{"compound": "Na2PdH6", "space_group": "Fm-3m", "method": "HSE06", "calculated VBM–CBM gap [eV]": 3.84}
{"compound": "Bi3O2S3", "space_group": "I4/mmm", "method": "HSE06", "calculated VBM–CBM gap [eV]": 0.84}
{"compound": "Li2SrO2", "space_group": "P-3m1", "method": "HSE06", "calculated VBM–CBM gap [eV]": 5.79}
{"compound": "NaLi2Bi", "space_group": "Fm-3m", "method": "r2SCAN", "calculated VBM–CBM gap [eV]": 0.86}
{"compound": "RbTaO3", "space_group": "Pm-3m", "method": "HSE06", "calculated VBM–CBM gap [eV]": 3.46}
{"compound": "AgAuBr2", "space_group": "C2/m", "method": "HSE06 with spin-orbit coupling", "calculated VBM–CBM gap [eV]": 2.82}
{"compound": "Zr2MoCd", "space_group": "P4/mmm", "method": "r2SCAN+rVV10", "calculated VBM–CBM gap [eV]": 0.00}
{"compound": "Na2SiTe3", "space_group": "P-1", "method": "G0W0 with spin-orbit coupling", "calculated VBM–CBM gap [eV]": 2.12}
{"compound": "MoO2Cl2·H2O", "space_group": "Pmn21", "method": "r2SCAN+rVV10", "calculated VBM–CBM gap [eV]": 2.64}
{"compound": "BaCaGe", "space_group": "Pnma", "method": "DD-r2SCANH with spin-orbit coupling", "calculated VBM–CBM gap [eV]": 0.72}
{"compound": "TbHg3", "space_group": "P63/mmc", "method": "r2SCAN", "remark": "4f levels left out", "calculated VBM–CBM gap [eV]": 0.00}
{"compound": "TlGeI2Br", "space_group": "Pc", "method": "HSE06", "calculated VBM–CBM gap [eV]": 1.43}
{"compound": "ScAlO3", "space_group": "P63/mmc", "method": "HSE06", "calculated VBM–CBM gap [eV]": 5.93}
{"compound": "TlBiSe2", "space_group": "R3m", "method": "HSE06", "calculated VBM–CBM gap [eV]": 0.66}
{"compound": "AgSbI4", "space_group": "Cmcm", "method": "HSE06", "calculated VBM–CBM gap [eV]": 1.57}
{"compound": "AgSnSbSe3", "space_group": "Pmn21", "method": "HSE06", "calculated VBM–CBM gap [eV]": 1.43}
{"compound": "BaMgSnS4", "space_group": "I222", "method": "r2SCAN+rVV10", "calculated VBM–CBM gap [eV]": 3.17}
{"compound": "KTlWO4", "space_group": "Pnma", "method": "HSE06", "calculated VBM–CBM gap [eV]": 5.08}
{"compound": "Cs2CaI4", "space_group": "I4/mmm", "method": "HSE06", "calculated VBM–CBM gap [eV]": 4.78}
{"compound": "CsFe2As2", "space_group": "I4/mmm", "measured": "band gap = 0 eV (122-type iron pnictide, metallic, no gap)", "method": "PBEsol", "calculated VBM–CBM gap [eV]": 0.00}
{"compound": "AgHg(CO3)F", "space_group": "P1", "method": "DD-r2SCANH with spin-orbit coupling", "calculated VBM–CBM gap [eV]": 3.48}
{"compound": "Cs3Au3As2", "space_group": "R-3m", "method": "r2SCAN+rVV10", "calculated VBM–CBM gap [eV]": 1.55}
{"compound": "Ag2AuI3", "space_group": "C2", "method": "HSE06", "calculated VBM–CBM gap [eV]": 2.85}
{"compound": "Rb8Hf4AsF21", "space_group": "P3m1", "method": "r2SCAN", "calculated VBM–CBM gap [eV]": 2.23}
{"compound": "RbBaScBr6", "space_group": "P21", "method": "DD-r2SCANH with spin-orbit coupling", "calculated VBM–CBM gap [eV]": 5.96}
{"compound": "RbPb(CO3)Cl", "space_group": "P-6m2", "method": "DD-r2SCANH with spin-orbit coupling", "calculated VBM–CBM gap [eV]": 4.53}
{"compound": "Rb2NbOCl5", "space_group": "I4mm", "method": "HSE06", "calculated VBM–CBM gap [eV]": 3.28}
{"compound": "CaPa2N4", "space_group": "Cmcm", "method": "HSE06", "calculated VBM–CBM gap [eV]": 1.91}
{"compound": "shandite Rh3Tl2S2", "method": "r2SCAN", "calculated VBM–CBM gap [eV]": 0.00}
{"compound": "Na2SrPb", "space_group": "P63/mmc", "method": "r2SCAN+rVV10", "calculated VBM–CBM gap [eV]": 0.00}
{"compound": "LiInS2", "space_group": "Pmc21", "measured": "LiInS2 (Pna21): band gap = 3.6 eV", "method": "HSE06+D3", "calculated VBM–CBM gap [eV]": 3.18}
{"compound": "Tb3InSb4", "space_group": "Pm-3m", "method": "r2SCAN+rVV10", "remark": "4f levels left out", "calculated VBM–CBM gap [eV]": 0.00}